Calculated properties

Formula	Space group	Case	Functional	Result	experiment
SrAuCuSi2	I-4m2	+1.6% uniaxial strain along [001]	PET-OMAD-S (machine-learned potential)	V/N 18 A^3/atom	-
Ba₃Lu₄O₉	R3	(101̄0) in-plane biaxial strain of -1.2%	r2SCAN+SOC	calculated Eg 3.8 eV	unstrained Ba3Lu4O9 (R3): band gap 5.64 eV (powder, diffuse reflectance)